{"compound": "CrTi₂SiC₄", "space_group": "P3m1, #156", "method": "DFT-r2SCAN", "volume [Å³/atom]": 12}
{"compound": "LiScAgAl", "space_group": "F4̄3m, #216", "method": "DFT-HSE06", "volume [Å³/atom]": 17}
{"compound": "BaSrMo₂O₈", "space_group": "Pm, #6", "method": "DFT-HSE06", "volume [Å³/atom]": 17}
{"compound": "InTlSe₂", "space_group": "R3m, #160", "observed": "InTlSe2 (I4/mcm): volume 27.90 Å³/atom (diffraction)", "method": "DFT (LDA)", "volume [Å³/atom]": 25}